{"formula": "Fe4MnNb", "sg": "#187", "xc": "PBE", "formation energy from the elements [eV atom⁻¹]": -0.05}
{"formula": "SnSiO4", "sg": "#216", "xc": "PBE", "calculated minimum direct band gap [eV]": 2.385}
{"formula": "layered hexagonal AlN", "xc": "PBEsol", "bulk modulus B_0 [GPa]": 214, "experiment": "AlN (wurtzite, P63mc): bulk modulus = 210 GPa (derived from measured elastic constants)"}
{"formula": "perovskite MgGeO3", "sg": "#62", "xc": "PBEsol", "volume [Å³/atom]": 9.3, "experiment": "MgGeO3 (C2/c): volume = 10.88 Å³/atom (293 K, diffraction)"}
{"formula": "ZnMgTl2H6", "sg": "#225", "case": "+2.4% biaxial strain in the (110) plane", "xc": "PBEsol", "strain energy [meV atom⁻¹]": 4.114, "average in-plane stress (tensile positive) [GPa]": 2.404}
{"formula": "Al2GaInO6", "sg": "#146", "xc": "r2SCAN", "hole conductivity effective mass (directional harmonic mean) [m_0]": 1.880}
{"formula": "In5As4Sb", "sg": "#160", "xc": "PBEsol", "volume [Å³/atom]": 30.2}
{"formula": "CeRu4P12", "sg": "Im-3", "case": "at 2 GPa", "xc": "r2SCAN", "lowest zone-centre optic mode frequency (negative when imaginary) [cm-1]": 86.73}
{"formula": "Pd2MnSb", "sg": "#221", "xc": "TPSS", "net magnetization [Bohr magnetons per atom]": 1.09, "experiment": "Pd2MnSb (L2_1 Heusler, Fm-3m): saturation moment per atom = 1.1 μB"}
{"formula": "wurtzite InAs", "sg": "P63mc", "case": "+2.4% biaxial strain in the (11-20) plane, other dimensions held", "xc": "LDA", "remark": "without LO-TO splitting", "highest optical phonon frequency at Γ [cm-1]": 204, "experiment": "InAs (P63mc): highest zone-centre phonon = 217.2 cm⁻¹ (nanostructure, 78 K, Raman scattering)"}
{"formula": "NaH6SeO6F", "sg": "#146", "xc": "SevenNet-0 (machine-learned potential)", "remark": "without LO-TO splitting", "highest optical phonon frequency at Γ [cm-1]": 3224}
{"formula": "wurtzite AlSb", "sg": "P63mc", "case": "+1.5% biaxial strain in the (0001) plane", "xc": "LDA", "volume [Å³/atom]": 29.4, "experiment": "unstrained AlSb (F-43m): volume = 28.86 Å³/atom (diffraction)"}
{"formula": "Rh2ZnO4", "sg": "#227", "xc": "PBE", "calculated minimum direct band gap [eV]": 0.867, "experiment": "optical gap = 2.1 eV (absorption onset, p-type)"}
{"formula": "NbRuO4", "sg": "#119", "xc": "PBE", "volume [Å³/atom]": 12.7}
{"formula": "Nb4CN3", "sg": "#12", "case": "P-3m1 order", "xc": "PBEsol", "remark": "doubtful: it includes the strain energy of another functional's geometry", "configurational energy (Pmm2 ordering taken as zero) [meV atom⁻¹]": -1.952}
{"formula": "AgSrSF", "sg": "#129", "xc": "PBEsol", "remark": "doubtful", "static ε_r": 20.3}
{"formula": "SnGe", "sg": "#156", "xc": "PBE", "volume [Å³/atom]": 30.0}
{"formula": "Ir2NiCuAl4", "sg": "Cmmm", "case": "+2.4% uniaxial strain along [010]", "xc": "PET-OMat-S (machine-learned potential)", "volume [Å³/atom]": 13.3}
{"formula": "GaAgSSe", "case": "isolated sheet", "xc": "PET-OMat-S (machine-learned potential)", "remark": "without LO-TO splitting", "highest optical phonon frequency at Γ [cm-1]": 301}
{"formula": "Zr2MnNaF11", "sg": "#12", "xc": "PBE+U", "cell parameter a [Å]": 9.328, "length of lattice vector b [Å]": 6.913, "unit-cell parameter c [Å]": 7.909, "β (conventional cell) [degrees]": 115.9}
{"formula": "Pt4GeSi3", "sg": "P21/m", "xc": "SevenNet-0 (machine-learned potential)", "volume [Å³/atom]": 15.8}
{"formula": "In2GaAlAs4", "sg": "P3m1", "xc": "PBE", "calculated band gap E_g [eV]": 0.00}
{"formula": "AlNaCs2Cl6", "sg": "#225", "case": "-1% biaxial strain in the (001) plane", "xc": "PBEsol", "CBM effective mass [m_0]": 0.43}
{"formula": "PbSnCa2O6", "sg": "#123", "xc": "MACE-MPA-0 (machine-learned potential)", "formation energy from the elements [eV atom⁻¹]": -1.91}